| Compound | Space group | Theory | Remark | Result |
|---|---|---|---|---|
| Hf3N4Sc2(10-13) | P-3m1, no. 164 | RPBE | on (10−13), next to Hf | RPBE energy barrier for CO dissociation from the molecularly adsorbed state 0.33 eV; DFT-RPBE energy of side-by-side CO dissociation products -5.69 eV |
| Li3O4W(010) | P2/c, no. 13 | r²SCAN | - | surface energy 0.81 J m⁻² |
| MgO6SnTe | P-31c, no. 163 | a hybrid's calculation of manganese's light (HSE06 ΔSCF on r2SCAN+U's structure, scaled to measurement) | - | Mn²⁺ emission energy 2.185 eV |
| low-temperature argyrodite Ag9GaSe6 | - | r²SCAN | - | bulk modulus K 55 GPa |